Relaxed structures from a DFT study of Au on Ta's site in LiTaO3 (R3c)

They can include metastable forms and reference structures, such as a clean host or a free molecule. Learned potentials proposed many of the starting structures, and made any amorphous part.

A periodic cell (AuLi16O48Ta15, charge -2), relaxed in r2SCAN with forces of up to 0.76 eV/Å left:
80
Lattice="5.1374 -8.8982 0 -5.1374 -8.8982 0 -5.1374 -2.9661 -9.201" pbc="T T T"
Li -5.143 -11.857 -9.186
Li -2.585 -7.451 -9.164
Li -7.679 -7.421 -9.18
Li -5.09 -3.075 -9.025
Ta -5.145 -14.841 -8.475
Ta -7.712 -10.399 -8.469
Ta -2.554 -10.395 -8.457
Ta -5.101 -6.003 -8.521
O -4.232 -4.576 -7.826
O -4.197 -19.488 -7.483
O -4.136 -16.164 -7.52
O -1.625 -15.051 -7.512
O -6.789 -15.044 -7.524
O -4.484 -13.317 -7.507
O -6.689 -11.713 -7.515
O -1.597 -11.749 -7.502
O -4.212 -10.595 -7.504
O -7.057 -8.861 -7.512
O -1.908 -8.855 -7.521
O -4.118 -7.339 -7.545
Li -5.127 -8.904 -6.878
Li -2.489 -13.38 -6.818
Li -0.028 -8.998 -6.761
Li -2.613 -4.415 -6.845
Ta -2.581 -16.314 -6.188
Ta -5.133 -11.881 -6.174
Au -0.004 -11.902 -6.229
Ta -2.547 -7.409 -6.159
O -3.583 -17.619 -5.213
O -3.203 -14.776 -5.229
O -1.012 -13.269 -5.172
O -6.135 -13.192 -5.212
O -3.5 -12.062 -5.199
O -5.785 -10.338 -5.216
O -3.587 -8.714 -5.204
O -6.07 -7.626 -5.207
O -0.932 -7.446 -5.181
O -3.254 -5.882 -5.235
O -3.445 -3.176 -5.177
O -0.897 -9.976 -5.148
Li -2.622 -10.366 -4.568
Li 2.506 -10.382 -4.587
Li -5.131 -5.934 -4.607
Li 0.038 -5.894 -4.497
Ta -2.516 -13.328 -3.894
Ta -5.154 -8.896 -3.884
Ta -0.085 -8.937 -3.905
Ta -2.61 -4.429 -3.898
O -1.656 -17.991 -2.909
O -1.583 -14.684 -2.877
O -4.198 -13.552 -2.942
O 0.917 -13.567 -2.882
O -1.892 -11.784 -2.939
O -4.128 -10.211 -2.935
O 0.992 -10.219 -2.919
O -4.5 -7.373 -2.908
O 0.65 -7.316 -2.937
O -1.588 -5.766 -2.92
O -1.922 -2.916 -2.922
O -1.645 -9.033 -2.766
Li 0.013 -11.854 -2.291
Li 2.517 -7.414 -2.265
Li -2.564 -7.388 -2.218
Li 0.018 -3.004 -2.248
Ta -0.016 -14.855 -1.568
Ta -2.581 -10.389 -1.574
Ta 2.564 -10.394 -1.588
Ta 0.012 -5.966 -1.629
O -3.567 -11.815 -0.766
O -0.669 -4.426 -0.692
O -0.993 -16.183 -0.594
O -0.651 -13.317 -0.605
O 1.55 -11.715 -0.625
O -0.937 -10.603 -0.589
O -3.233 -8.86 -0.602
O 1.924 -8.865 -0.601
O -1.01 -7.253 -0.601
O -3.505 -6.151 -0.591
O 1.645 -6.169 -0.605
O -0.939 -1.715 -0.639

A periodic cell (AuLi16O48Ta15, charge -2, atomic moments summing to 1.9 μB), relaxed in r2SCAN with forces of up to 0.25 eV/Å left:
80
Lattice="5.1374 -8.8982 0 -5.1374 -8.8982 0 -5.1374 -2.9661 -9.201" pbc="T T T"
Li -5.143 -11.836 -9.193
Li -7.677 -7.419 -9.192
Li -2.582 -7.439 -9.18
Li 0.016 -11.873 -9.017
Ta -5.138 -14.833 -8.483
Ta -7.695 -10.366 -8.484
Ta -2.583 -10.382 -8.48
Ta -5.131 -5.945 -8.482
O -4.211 -19.36 -7.615
O -1.674 -11.764 -7.61
O -4.383 -4.466 -7.615
O -4.138 -16.154 -7.518
O -6.784 -15.029 -7.52
O -1.645 -15.037 -7.514
O -4.484 -13.301 -7.522
O -6.7 -11.698 -7.514
O -4.24 -10.574 -7.525
O -7.033 -8.831 -7.531
O -1.924 -8.847 -7.524
O -4.13 -7.282 -7.525
Li -5.132 -8.895 -6.888
Li -2.499 -13.344 -6.816
Li -0.038 -8.972 -6.807
Li -2.602 -4.39 -6.82
Ta -2.583 -16.315 -6.18
Ta -5.13 -11.882 -6.18
Au 0.005 -11.864 -6.226
Ta -2.558 -7.405 -6.178
O -3.563 -17.645 -5.218
O -3.253 -14.811 -5.215
O -1.071 -13.356 -5.17
O -6.092 -13.209 -5.213
O -3.487 -12.059 -5.215
O -5.769 -10.336 -5.214
O -0.752 -10.193 -5.169
O -3.572 -8.728 -5.214
O -6.067 -7.625 -5.211
O -0.925 -7.578 -5.212
O -3.218 -5.886 -5.221
O -3.306 -3.149 -5.17
Li -2.577 -10.39 -4.599
Li 2.567 -10.37 -4.582
Li -5.117 -5.932 -4.603
Li 0.004 -5.933 -4.506
Ta -2.506 -13.348 -3.903
Ta -0.028 -8.951 -3.901
Ta -5.138 -8.9 -3.89
Ta -2.595 -4.393 -3.899
O -1.646 -18.002 -2.921
O -1.591 -14.691 -2.86
O -4.218 -13.559 -2.937
O 0.913 -13.546 -2.916
O -1.915 -11.81 -2.914
O -4.134 -10.215 -2.918
O 1.01 -10.235 -2.914
O -1.65 -9.073 -2.863
O -4.491 -7.366 -2.925
O 0.648 -7.368 -2.938
O -1.559 -5.776 -2.94
O -1.886 -2.928 -2.864
Li 0.007 -11.865 -2.293
Li 2.528 -7.413 -2.253
Li -2.543 -7.375 -2.25
Li 0.03 -3.001 -2.236
Ta -0.003 -14.845 -1.579
Ta -2.57 -10.374 -1.58
Ta 2.581 -10.383 -1.576
Ta 0.001 -5.93 -1.641
O -3.57 -11.728 -0.655
O 1.903 -8.84 -0.656
O -3.467 -6.119 -0.654
O -0.994 -16.156 -0.613
O -0.637 -13.299 -0.616
O 1.57 -11.702 -0.609
O -0.923 -10.586 -0.608
O -3.217 -8.855 -0.613
O -1.004 -7.253 -0.644
O 1.642 -6.143 -0.638
O -0.64 -4.402 -0.644
O -0.921 -1.679 -0.609

A periodic cell (AuLi16O48Ta15), relaxed in r2SCAN with forces of up to 0.69 eV/Å left:
80
Lattice="5.1374 -8.8982 0 -5.1374 -8.8982 0 -5.1374 -2.9661 -9.201" pbc="T T T"
Li -2.573 -16.335 -9.167
Li -5.119 -11.873 -9.16
Li -2.567 -7.413 -9.163
Li -5.124 -2.986 -9.148
Ta -5.135 -14.84 -8.478
Ta -7.682 -10.391 -8.49
Ta -2.578 -10.375 -8.488
Ta -5.148 -5.961 -8.485
O -4.231 -19.456 -7.518
O -4.128 -16.157 -7.509
O -6.778 -15.049 -7.512
O -1.638 -15.038 -7.509
O -4.492 -13.306 -7.515
O -6.706 -11.707 -7.51
O -1.588 -11.748 -7.513
O -4.217 -10.599 -7.519
O -7.055 -8.851 -7.523
O -1.92 -8.863 -7.521
O -4.129 -7.267 -7.515
O -4.438 -4.411 -7.522
Li -5.134 -8.909 -6.855
Li -2.544 -13.367 -6.832
Li -0.018 -8.908 -6.842
Li -2.558 -4.444 -6.848
Au 0.006 -11.882 -6.292
Ta -2.567 -16.331 -6.174
Ta -5.128 -11.877 -6.173
Ta -2.568 -7.426 -6.175
O -3.565 -17.648 -5.209
O -3.199 -14.786 -5.219
O -6.143 -13.191 -5.217
O -0.984 -13.23 -5.201
O -3.49 -12.076 -5.204
O -5.772 -10.337 -5.22
O -0.687 -10.344 -5.21
O -3.571 -8.747 -5.216
O -6.058 -7.632 -5.211
O -0.92 -7.643 -5.216
O -3.206 -5.894 -5.214
O -3.463 -3.142 -5.202
Li -2.566 -10.403 -4.589
Li 2.57 -10.376 -4.592
Li -5.119 -5.939 -4.586
Li 0.003 -5.941 -4.574
Ta -2.534 -13.343 -3.889
Ta -5.135 -8.908 -3.872
Ta 0.001 -8.945 -3.89
Ta -2.599 -4.437 -3.893
O -1.643 -18.008 -2.91
O -1.558 -14.685 -2.918
O -4.194 -13.564 -2.911
O 0.928 -13.565 -2.896
O -1.923 -11.826 -2.895
O -4.132 -10.229 -2.908
O 1.008 -10.227 -2.894
O -1.648 -9.115 -2.921
O -4.484 -7.375 -2.914
O 0.639 -7.387 -2.917
O -1.566 -5.76 -2.914
O -1.915 -2.918 -2.924
Li 0.004 -11.875 -2.273
Li -2.566 -7.423 -2.28
Li 2.569 -7.426 -2.28
Li 0.006 -2.973 -2.282
Ta -0.006 -14.847 -1.575
Ta -2.561 -10.386 -1.576
Ta 2.579 -10.403 -1.576
Ta 0.003 -5.942 -1.613
O -1.008 -16.168 -0.618
O -0.644 -13.307 -0.617
O -3.562 -11.693 -0.587
O 1.574 -11.721 -0.613
O -0.916 -10.587 -0.607
O 1.944 -8.871 -0.596
O -3.205 -8.845 -0.623
O -1.003 -7.256 -0.611
O 1.641 -6.155 -0.608
O -3.506 -6.148 -0.588
O -0.63 -4.407 -0.613
O -0.91 -1.703 -0.612

A periodic cell (AuLi16O48Ta15, charge +2, atomic moments summing to 1.7 μB), relaxed in r2SCAN with forces of up to 0.37 eV/Å left:
80
Lattice="5.1374 -8.8982 0 -5.1374 -8.8982 0 -5.1374 -2.9661 -9.201" pbc="T T T"
Li -7.694 -16.283 -9.168
Li -2.611 -16.317 -9.16
Li -5.107 -11.895 -9.166
Ta -5.146 -14.834 -8.498
Ta -7.684 -10.392 -8.49
Ta -2.574 -10.387 -8.492
Ta -5.146 -5.946 -8.49
O -4.274 -19.443 -7.504
O -4.106 -16.115 -7.513
O -6.778 -15.072 -7.527
O -1.616 -14.991 -7.481
O -4.529 -13.287 -7.532
O -1.572 -11.777 -7.526
O -6.725 -11.691 -7.491
O -4.211 -10.602 -7.518
O -1.901 -8.901 -7.484
O -7.068 -8.839 -7.525
O -4.128 -7.249 -7.512
O -4.407 -4.368 -7.514
Li -5.117 -17.728 -6.891
Li -7.649 -13.374 -6.882
Li -2.637 -13.364 -6.913
Li -5.132 -8.908 -6.843
Au 0.025 -11.872 -6.282
Ta -2.549 -16.324 -6.187
Ta -5.13 -11.863 -6.184
Ta -2.574 -7.439 -6.191
O -3.591 -17.614 -5.225
O -3.139 -14.738 -5.226
O -6.139 -13.182 -5.207
O -0.843 -13.244 -5.161
O -3.466 -12.101 -5.226
O -0.723 -10.418 -5.191
O -5.76 -10.334 -5.219
O -3.575 -8.733 -5.209
O -0.911 -7.66 -5.221
O -6.056 -7.639 -5.215
O -3.176 -5.884 -5.23
O -3.445 -3.102 -5.224
Li -2.556 -19.231 -4.585
Li -5.125 -14.83 -4.622
Li -2.625 -10.4 -4.565
Li -5.069 -6.025 -4.571
Ta -5.141 -8.909 -3.871
Ta 0.024 -8.842 -3.857
Ta -2.57 -4.455 -3.894
Ta -2.64 -13.343 -3.832
O 0.885 -13.549 -2.969
O -1.656 -18.013 -2.927
O -1.589 -14.655 -2.916
O -4.248 -13.531 -2.879
O -1.916 -11.812 -2.935
O -4.127 -10.221 -2.907
O 0.992 -10.224 -2.946
O -1.634 -9.106 -2.938
O -4.503 -7.363 -2.919
O 0.66 -7.341 -2.892
O -1.583 -5.76 -2.878
O -1.93 -2.918 -2.929
Li -2.544 -16.331 -2.284
Li -0.001 -11.863 -2.286
Li -2.599 -7.43 -2.3
Li -0.016 -2.926 -2.278
Ta -0.015 -14.83 -1.587
Ta -2.558 -10.372 -1.581
Ta 2.574 -10.404 -1.591
Ta -0.02 -5.928 -1.543
O -1.018 -16.148 -0.631
O -0.644 -13.293 -0.629
O -3.566 -11.675 -0.591
O 1.564 -11.708 -0.63
O -0.92 -10.58 -0.622
O 1.942 -8.86 -0.616
O -3.2 -8.83 -0.631
O -1 -7.263 -0.581
O -3.523 -6.145 -0.585
O 1.626 -6.128 -0.574
O -0.656 -4.394 -0.575
O -0.921 -1.695 -0.619
Li -5.14 -8.893 -0.059

A periodic cell (AuLi16O48Ta15, charge +4, atomic moments summing to 1.7 μB), relaxed in r2SCAN with forces of up to 0.43 eV/Å left:
80
Lattice="5.1374 -8.8982 0 -5.1374 -8.8982 0 -5.1374 -2.9661 -9.201" pbc="T T T"
Li -2.69 -16.367 -9.13
Li -7.672 -16.153 -9.148
Li -5.096 -11.913 -9.106
Ta -2.628 -10.225 -8.671
Ta -5.266 -6.128 -8.645
Ta -5.102 -14.847 -8.495
Ta -7.704 -10.392 -8.428
O -0.11 -12.793 -7.912
O -1.344 -12.13 -7.552
O -4.088 -16.125 -7.489
O -6.751 -15.108 -7.529
O -1.629 -14.992 -7.472
O -4.526 -13.32 -7.479
O -4.107 -10.669 -7.509
O -1.917 -8.919 -7.466
O -7.035 -8.838 -7.492
O -4.147 -7.198 -7.509
O -6.714 -11.697 -7.449
O -4.223 -19.336 -7.343
Li -5.148 -17.673 -6.895
Li -2.698 -13.49 -6.813
Li -7.378 -13.44 -6.8
Li -5.107 -8.918 -6.824
Ta -2.518 -16.33 -6.173
Ta -5.069 -11.842 -6.171
Ta -2.578 -7.427 -6.205
Au 0.082 -11.762 -6.128
O -3.193 -5.801 -5.301
O -3.578 -17.572 -5.168
O -3.106 -14.729 -5.195
O -6.146 -13.163 -5.2
O -3.423 -12.108 -5.198
O -5.707 -10.322 -5.217
O -3.558 -8.718 -5.203
O -6.037 -7.626 -5.179
O -0.931 -7.623 -5.195
O -3.384 -2.983 -5.164
O -0.781 -13.183 -5.048
O -0.741 -10.366 -5.049
Li -5.092 -14.819 -4.855
Li -7.602 -10.244 -4.575
Li -5.064 -6.016 -4.555
Li -2.634 -10.4 -4.503
Ta -5.101 -8.897 -3.872
Ta -0.018 -8.873 -3.888
Ta -2.54 -4.526 -3.859
Ta -2.662 -13.353 -3.768
O 0.898 -13.565 -2.965
O 1.001 -10.255 -2.967
O -1.961 -2.954 -2.967
O -1.62 -18.046 -2.92
O -1.584 -14.659 -2.883
O -4.102 -10.19 -2.863
O -1.624 -9.086 -2.868
O -4.501 -7.368 -2.875
O -1.606 -5.859 -2.875
O -4.281 -13.526 -2.839
O -1.957 -11.832 -2.833
O 0.701 -7.384 -2.845
Li -2.488 -16.357 -2.567
Li -5.198 -11.771 -2.431
Li -0.019 -11.875 -2.303
Li -2.646 -7.481 -2.229
Ta -0.001 -14.814 -1.566
Ta 2.515 -10.412 -1.62
Ta -0.069 -6.047 -1.64
Ta -2.524 -10.367 -1.531
O -0.934 -1.825 -0.774
O -0.989 -16.181 -0.601
O -0.65 -13.301 -0.611
O 1.56 -11.741 -0.633
O -0.892 -10.569 -0.58
Li -5.117 -8.961 -0.644
O 1.976 -8.88 -0.579
O -3.179 -8.811 -0.579
O -3.525 -6.157 -0.554
O 1.621 -6.033 -0.563
O -0.747 -4.497 -0.588
O -0.978 -7.268 -0.526
O -3.589 -11.569 -0.439

A periodic cell (AuLi16O48Ta15, charge +4, atomic moments summing to 3.4 μB), relaxed in r2SCAN with forces of up to 0.19 eV/Å left:
80
Lattice="5.1374 -8.8982 0 -5.1374 -8.8982 0 -5.1374 -2.9661 -9.201" pbc="T T T"
Li -7.675 -16.279 -9.189
Li -2.612 -16.334 -9.172
Li -5.102 -11.898 -9.162
Ta -5.13 -14.825 -8.514
Ta -7.694 -10.388 -8.494
Ta -2.57 -10.377 -8.49
Ta -5.148 -5.935 -8.502
O -4.321 -19.425 -7.552
O -4.089 -16.102 -7.517
O -6.757 -15.098 -7.515
O -4.554 -13.28 -7.523
O -1.573 -11.833 -7.546
O -6.775 -11.688 -7.45
O -4.211 -10.608 -7.512
O -1.897 -8.921 -7.451
O -7.078 -8.839 -7.513
O -4.122 -7.245 -7.511
O -4.374 -4.351 -7.538
O -1.592 -14.978 -7.448
Li -5.11 -17.701 -6.95
Li -7.621 -13.418 -6.938
Li -2.679 -13.376 -6.923
Li -5.152 -8.917 -6.864
Au -0.003 -11.874 -6.348
Ta -2.557 -16.312 -6.206
Ta -5.135 -11.849 -6.191
Ta -2.598 -7.415 -6.222
O -3.637 -17.604 -5.242
O -3.149 -14.74 -5.215
O -0.846 -13.26 -5.192
O -6.202 -13.146 -5.201
O -3.497 -12.118 -5.219
O -0.787 -10.439 -5.208
O -5.749 -10.314 -5.213
O -3.597 -8.717 -5.208
O -0.944 -7.695 -5.187
O -6.083 -7.643 -5.185
O -3.164 -5.857 -5.235
O -3.512 -2.998 -5.196
Li -2.52 -19.167 -4.577
Li -5.136 -14.821 -4.628
Li -2.679 -10.413 -4.565
Li -5.063 -6.02 -4.562
Ta -5.134 -8.906 -3.852
Ta -2.666 -13.355 -3.825
Ta 0.052 -8.811 -3.816
Ta -2.521 -4.536 -3.823
O 0.897 -13.533 -2.985
O -1.898 -11.801 -2.979
O 1.005 -10.247 -2.97
O -1.651 -18.011 -2.911
O -1.583 -14.642 -2.913
O -4.263 -13.536 -2.857
O -4.115 -10.221 -2.905
O -1.604 -9.113 -2.929
O -4.489 -7.353 -2.92
O 0.694 -7.334 -2.859
O -1.56 -5.824 -2.854
O -1.943 -2.933 -2.933
Li -2.518 -16.321 -2.282
Li -0.005 -11.871 -2.301
Li -5.15 -11.828 -2.301
Li -2.595 -7.459 -2.272
Ta -0.014 -14.825 -1.592
Ta -2.549 -10.384 -1.578
Ta 2.585 -10.41 -1.582
Ta 0.005 -5.933 -1.497
O -1.015 -16.137 -0.626
O -0.633 -13.285 -0.633
O -3.551 -11.684 -0.582
O 1.58 -11.712 -0.615
O -0.904 -10.584 -0.626
O 1.957 -8.867 -0.601
O -3.178 -8.837 -0.641
O -3.516 -6.147 -0.591
O -0.661 -4.397 -0.557
O -0.905 -1.703 -0.632
O -0.981 -7.267 -0.547
O 1.654 -6.118 -0.547
Li -5.123 -8.89 -0.132

A periodic cell (AuLi16O48Ta15, charge -4), relaxed in r2SCAN with forces of up to 0.14 eV/Å left:
80
Lattice="5.1374 -8.8982 0 -5.1374 -8.8982 0 -5.1374 -2.9661 -9.201" pbc="T T T"
Li -7.644 -7.408 -9.184
Li -0.019 -11.857 -8.584
Ta -5.137 -14.849 -8.481
Ta -7.73 -10.371 -8.483
Ta -2.59 -10.388 -8.495
Ta -5.111 -5.921 -8.461
O -1.735 -11.765 -7.684
O -4.188 -19.37 -7.642
O -1.702 -15.093 -7.589
O -1.939 -8.807 -7.561
O -4.434 -4.479 -7.615
O -4.161 -16.187 -7.522
O -6.782 -15.016 -7.532
O -4.453 -13.315 -7.535
O -6.679 -11.716 -7.531
O -4.252 -10.556 -7.529
O -7.026 -8.849 -7.534
O -4.147 -7.284 -7.508
Li -2.385 -13.353 -6.891
Li -0.04 -9.077 -6.877
Li -5.14 -8.889 -6.896
Li -2.795 -4.205 -6.768
Ta -2.586 -16.298 -6.189
Ta -5.13 -11.915 -6.215
Ta -2.52 -7.388 -6.184
O -1.122 -13.808 -5.272
Au -0.497 -11.903 -5.331
O -0.781 -9.913 -5.323
O -3.522 -17.654 -5.213
O -3.339 -14.87 -5.206
O -6.052 -13.22 -5.209
O -3.491 -12.089 -5.22
O -5.743 -10.36 -5.212
O -3.557 -8.711 -5.211
O -6.065 -7.68 -5.229
O -0.926 -7.473 -5.18
O -3.214 -5.883 -5.227
O -3.209 -3.153 -5.189
Li -7.703 -10.378 -4.648
Li -2.57 -10.328 -4.639
Li -5.03 -6.081 -4.575
Li -0.003 -5.897 -4.461
Ta -2.482 -13.366 -3.949
Ta -5.136 -8.928 -3.901
Ta 0.013 -8.914 -3.902
Ta -2.597 -4.366 -3.931
O -4.188 -13.58 -2.977
O -4.49 -7.367 -2.955
O 0.671 -7.357 -2.961
O -1.53 -5.783 -2.961
O -1.632 -17.997 -2.92
O 0.913 -13.542 -2.923
O -4.12 -10.233 -2.93
O 1.01 -10.245 -2.936
O -1.623 -9.117 -2.868
O -1.597 -14.688 -2.823
O -1.946 -11.875 -2.818
O -1.871 -2.927 -2.842
Li 0.006 -11.873 -2.272
Li -2.505 -7.37 -2.241
Li 2.515 -7.389 -2.211
Li 0.048 -3.035 -2.237
Ta -0.016 -5.918 -1.651
Ta 0.002 -14.855 -1.593
Ta -2.569 -10.387 -1.574
Ta 2.593 -10.381 -1.577
O -3.582 -11.741 -0.651
O 1.872 -8.821 -0.709
O -0.989 -7.267 -0.686
O -3.442 -6.117 -0.688
O 1.644 -6.132 -0.679
O -0.641 -4.397 -0.682
O -0.986 -16.136 -0.608
O -0.618 -13.3 -0.617
O 1.564 -11.699 -0.619
O -0.916 -10.592 -0.601
O -3.197 -8.868 -0.62
O -0.945 -1.681 -0.597
Li -0.025 -8.857 -0.02
Li 2.549 -4.496 -0.014

A periodic cell (AuLi16O48Ta15, charge -3, atomic moments summing to 1 μB), relaxed in r2SCAN with forces of up to 0.22 eV/Å left:
80
Lattice="5.1374 -8.8982 0 -5.1374 -8.8982 0 -5.1374 -2.9661 -9.201" pbc="T T T"
Li -5.153 -11.837 -9.196
Li -2.592 -7.461 -9.181
Li -7.67 -7.425 -9.185
Li 0.032 -11.917 -8.93
Ta -5.147 -14.838 -8.478
Ta -7.71 -10.383 -8.471
Ta -2.571 -10.397 -8.465
Ta -5.111 -5.979 -8.505
O -4.263 -4.55 -7.779
O -4.206 -19.388 -7.589
O -1.669 -11.773 -7.593
O -4.14 -16.163 -7.525
O -1.639 -15.053 -7.507
O -6.787 -15.032 -7.521
O -4.481 -13.311 -7.518
O -6.692 -11.708 -7.509
O -4.234 -10.582 -7.513
O -7.038 -8.845 -7.522
O -1.919 -8.846 -7.522
O -4.126 -7.324 -7.537
Li -5.134 -8.901 -6.893
Li -2.446 -13.358 -6.801
Li -0.047 -9.026 -6.773
Li -2.638 -4.372 -6.803
Ta -2.598 -16.308 -6.183
Ta -5.131 -11.898 -6.177
Au -0.003 -11.893 -6.154
Ta -2.546 -7.399 -6.168
O -3.582 -17.647 -5.227
O -3.264 -14.816 -5.213
O -1.086 -13.408 -5.161
O -6.088 -13.216 -5.204
O -3.488 -12.065 -5.209
O -5.77 -10.345 -5.212
O -0.897 -10.003 -5.155
O -3.584 -8.712 -5.206
O -6.08 -7.635 -5.205
O -0.929 -7.477 -5.192
O -3.243 -5.882 -5.23
O -3.289 -3.167 -5.169
Li -2.624 -10.382 -4.574
Li 2.54 -10.374 -4.588
Li -5.12 -5.951 -4.598
Li 0.018 -5.909 -4.474
Ta -2.506 -13.349 -3.893
Ta -5.152 -8.899 -3.892
Ta -0.061 -8.942 -3.898
Ta -2.601 -4.407 -3.892
O -1.653 -18.001 -2.917
O -4.229 -13.562 -2.947
O 0.901 -13.553 -2.908
O -1.895 -11.793 -2.939
O -4.127 -10.214 -2.934
O 1 -10.248 -2.931
O -4.503 -7.367 -2.923
O 0.655 -7.332 -2.935
O -1.572 -5.789 -2.931
O -1.891 -2.935 -2.862
O -1.606 -14.694 -2.831
O -1.642 -9.044 -2.781
Li 0.004 -11.863 -2.294
Li -2.54 -7.37 -2.209
Li 2.508 -7.413 -2.231
Li 0.03 -3.019 -2.239
Ta -0.013 -14.856 -1.57
Ta -2.582 -10.378 -1.574
Ta 2.57 -10.388 -1.582
Ta 0.006 -5.952 -1.645
O -3.568 -11.797 -0.742
O -0.66 -4.418 -0.672
O -0.985 -16.171 -0.595
O -0.643 -13.31 -0.606
O 1.555 -11.709 -0.615
O -0.933 -10.601 -0.596
O -3.232 -8.867 -0.603
O 1.897 -8.848 -0.65
O -1.009 -7.258 -0.632
O 1.644 -6.159 -0.631
O -3.473 -6.13 -0.647
O -0.941 -1.697 -0.618

A periodic cell (AuLi16O48Ta15, charge -1, atomic moments summing to 0.9 μB), relaxed in r2SCAN with forces of up to 0.25 eV/Å left:
80
Lattice="5.1374 -8.8982 0 -5.1374 -8.8982 0 -5.1374 -2.9661 -9.201" pbc="T T T"
Li -5.128 -11.864 -9.17
Li -7.689 -7.43 -9.18
Li -2.571 -7.432 -9.163
Li -5.119 -3.021 -9.086
Ta -5.135 -14.842 -8.476
Ta -7.694 -10.392 -8.48
Ta -2.565 -10.382 -8.474
Ta -5.123 -5.977 -8.493
O -4.35 -4.492 -7.658
O -4.21 -19.456 -7.504
O -4.133 -16.159 -7.508
O -6.783 -15.044 -7.519
O -1.631 -15.045 -7.512
O -4.485 -13.31 -7.511
O -6.694 -11.706 -7.512
O -1.59 -11.747 -7.518
O -4.213 -10.596 -7.512
O -7.052 -8.853 -7.517
O -1.913 -8.859 -7.517
O -4.123 -7.306 -7.529
Li -5.128 -8.909 -6.867
Li -2.578 -4.428 -6.854
Li -2.517 -13.37 -6.828
Li -0.027 -8.951 -6.785
Au 0.002 -11.873 -6.261
Ta -2.572 -16.324 -6.177
Ta -5.127 -11.879 -6.172
Ta -2.561 -7.414 -6.17
O -3.566 -17.631 -5.202
O -3.199 -14.781 -5.224
O -6.133 -13.193 -5.216
O -0.999 -13.246 -5.191
O -3.491 -12.065 -5.201
O -5.774 -10.336 -5.217
O -0.768 -10.168 -5.173
O -3.573 -8.733 -5.208
O -6.059 -7.627 -5.208
O -0.928 -7.562 -5.199
O -3.228 -5.886 -5.223
O -3.448 -3.156 -5.188
Li -2.587 -10.381 -4.578
Li 2.546 -10.38 -4.587
Li -5.126 -5.93 -4.602
Li 0.019 -5.925 -4.53
Ta -2.52 -13.336 -3.893
Ta -5.141 -8.903 -3.877
Ta -0.037 -8.944 -3.89
Ta -2.601 -4.428 -3.897
O -1.647 -18 -2.909
O -1.566 -14.683 -2.897
O -4.191 -13.556 -2.925
O 0.926 -13.563 -2.89
O -1.905 -11.805 -2.915
O -4.13 -10.22 -2.917
O 0.999 -10.219 -2.898
O -4.487 -7.374 -2.911
O 0.647 -7.353 -2.927
O -1.57 -5.76 -2.923
O -1.917 -2.914 -2.922
O -1.652 -9.068 -2.849
Li 0.011 -11.868 -2.273
Li -2.563 -7.396 -2.255
Li 2.546 -7.418 -2.271
Li 0.018 -2.991 -2.252
Ta -0.006 -14.852 -1.572
Ta -2.569 -10.386 -1.573
Ta 2.579 -10.397 -1.579
Ta 0.011 -5.951 -1.623
O -3.564 -11.748 -0.667
O -0.645 -4.417 -0.653
O -0.997 -16.175 -0.608
O -0.642 -13.311 -0.611
O 1.567 -11.717 -0.615
O -0.923 -10.594 -0.599
O -3.216 -8.858 -0.603
O 1.936 -8.866 -0.601
O -1.004 -7.254 -0.609
O 1.648 -6.159 -0.609
O -3.498 -6.148 -0.597
O -0.92 -1.71 -0.625

A periodic cell (AuLi16O48Ta15, charge +1, atomic moments summing to 0.9 μB), relaxed in r2SCAN with forces of up to 0.87 eV/Å left:
80
Lattice="5.1374 -8.8982 0 -5.1374 -8.8982 0 -5.1374 -2.9661 -9.201" pbc="T T T"
Li -2.586 -16.331 -9.163
Li -5.116 -11.888 -9.158
Li -2.557 -7.403 -9.162
Li -5.125 -2.976 -9.187
Ta -5.134 -14.84 -8.482
Ta -7.683 -10.389 -8.488
Ta -2.579 -10.379 -8.489
Ta -5.147 -5.961 -8.488
O -4.243 -19.455 -7.508
O -4.117 -16.146 -7.513
O -6.775 -15.063 -7.516
O -1.626 -15.027 -7.497
O -4.505 -13.302 -7.517
O -1.578 -11.762 -7.509
O -6.719 -11.705 -7.498
O -4.213 -10.602 -7.518
O -1.916 -8.879 -7.504
O -7.057 -8.849 -7.524
O -4.126 -7.262 -7.516
O -4.429 -4.398 -7.513
Li -2.577 -13.371 -6.852
Li -0.004 -8.881 -6.859
Li -2.539 -4.463 -6.864
Li -5.133 -8.909 -6.847
Au 0.006 -11.882 -6.291
Ta -2.561 -16.332 -6.176
Ta -5.132 -11.872 -6.175
Ta -2.571 -7.431 -6.179
O -3.577 -17.645 -5.218
O -3.185 -14.78 -5.218
O -6.157 -13.185 -5.214
O -0.951 -13.231 -5.195
O -3.488 -12.087 -5.209
O -0.704 -10.373 -5.207
O -5.768 -10.337 -5.219
O -3.573 -8.742 -5.214
O -0.918 -7.653 -5.218
O -6.058 -7.636 -5.211
O -3.198 -5.882 -5.221
O -3.487 -3.117 -5.189
Li -2.554 -19.253 -4.588
Li -2.592 -10.401 -4.585
Li -5.109 -5.958 -4.586
Li 0.004 -5.939 -4.591
Ta -2.571 -13.348 -3.876
Ta -5.135 -8.908 -3.871
Ta 0.012 -8.906 -3.877
Ta -2.575 -4.472 -3.871
O -1.645 -18.015 -2.913
O -1.564 -14.675 -2.918
O -4.209 -13.564 -2.901
O 0.922 -13.56 -2.913
O -1.914 -11.822 -2.919
O -4.127 -10.229 -2.91
O 1.005 -10.236 -2.921
O -1.64 -9.116 -2.928
O -4.489 -7.371 -2.917
O 0.647 -7.379 -2.904
O -1.564 -5.777 -2.897
O -1.92 -2.927 -2.929
Li 0.002 -11.875 -2.268
Li -2.578 -7.434 -2.284
Li 2.583 -7.432 -2.284
Li 0.004 -2.96 -2.287
Ta -0.009 -14.845 -1.577
Ta -2.559 -10.384 -1.577
Ta 2.581 -10.407 -1.579
Ta 0.003 -5.944 -1.574
O -1.009 -16.167 -0.615
O -0.642 -13.306 -0.62
O -3.563 -11.691 -0.591
O 1.573 -11.718 -0.618
O -0.916 -10.591 -0.614
O 1.945 -8.871 -0.601
O -3.199 -8.844 -0.623
O -0.997 -7.262 -0.595
O -3.508 -6.153 -0.589
O 1.647 -6.148 -0.596
O -0.638 -4.408 -0.602
O -0.912 -1.702 -0.612
